Simulation summary

## beta-mercury(II) sulfide
PBE results
volume: 27.2 Å³/atom
experimental value: volume 25.05 Å³/atom (diffraction)

## Ca₂PI (space group R3̄m, No. 166), P = 4 GPa
PBEsol results
volume: 26.1 Å³/atom
experimental value: Ca2PI (R-3m) at ambient pressure: volume 29.75 Å³/atom (diffraction)

## HfAu₂Al (space group Fm3̄m, No. 225)
PBEsol results
volume: 17.4 Å³/atom

## elemental sodium (space group Im3̄m, No. 229)
PBEsol results
volume: 36.3 Å³/atom
experimental value: volume 37.71 Å³/atom (5 K, diffraction)

## TiTa₂ (space group Cmcm, No. 63)
LDA results
volume: 16.7 Å³/atom

## ordered Zr₀.₅Ti₀.₅N (space group R3m, No. 160)
PBEsol results
volume: 13.3 Å³/atom

## WVN (space group R3m)
SevenNet-l3i5 (machine-learned potential) results
volume: 11.4 Å³/atom

## silver gallium ditelluride (space group I4̄2d, No. 122)
PET-OMAD-S (machine-learned potential) results
volume: 30.0 Å³/atom
experimental value: volume 29.51 Å³/atom (diffraction)

## AgAl₃ (space group I4/mmm, No. 139)
MACE-MPA-0 (machine-learned potential) results
volume: 16.9 Å³/atom

## Ga₂AlP₂As (space group I4̄m2, No. 119)
PBEsol results
volume: 21.1 Å³/atom

## half-Heusler ScNiSb, +0.5% biaxial strain parallel to (111)
PET-OMat-S (machine-learned potential) results
volume: 19.1 Å³/atom

## Rb₂PtC₂ (space group P3̄m1, No. 164)
r2SCAN results
volume: 26.3 Å³/atom
experimental value: volume 26.08 Å³/atom (diffraction)

## NaCl-type hafnium(IV) carbide, P = 4 GPa
r2SCAN results
volume: 12.3 Å³/atom

## beta-lithium aluminide, uniaxial strain ε = +1.5% along [111]
PBE+D4 results
volume: 15.7 Å³/atom

## GaBP₂ (space group P3m1, No. 156), -1% biaxial strain parallel to (0001)
PBEsol results
volume: 15.3 Å³/atom

## L12 scandium trialuminide (space group Pm3̄m, No. 221), +1.6% biaxial strain parallel to (111)
PBE results
volume: 17.7 Å³/atom

## δ-AuSn (space group P6₃/mmc, No. 194)
PBE results
volume: 23.9 Å³/atom
experimental value: volume 22.35 Å³/atom (diffraction)

## zinc-blende ZnSe (space group F-43m)
Stillinger-Weber (force field) results
volume: 22.8 Å³/atom
experimental value: volume 22.55 Å³/atom (diffraction)

## CsCl-type PdMg (space group Pm-3m)
LDA results
volume: 15.1 Å³/atom
experimental value: volume 15.78 Å³/atom (diffraction)

## Sc₂AlN₃ (space group I4/mmm, No. 139), uniaxial strain ε = +3% along [001]
revPBE results
volume: 11.0 Å³/atom

## alpha-titanium (space group P6₃/mmc, No. 194)
PBE results
volume: 17.4 Å³/atom
experimental value: volume 17.66 Å³/atom (diffraction)

## rock-salt TaC (space group Fm-3m)
revTPSS results
volume: 11.0 Å³/atom
experimental value: volume 11.04 Å³/atom (diffraction)

## ZrTiN (space group P4/nmm)
SevenNet-l3i5 (machine-learned potential) results
volume: 14.4 Å³/atom

## CuNiAl2 (space group Fm-3m)
PET-OMAD-S (machine-learned potential) results
volume: 12.2 Å³/atom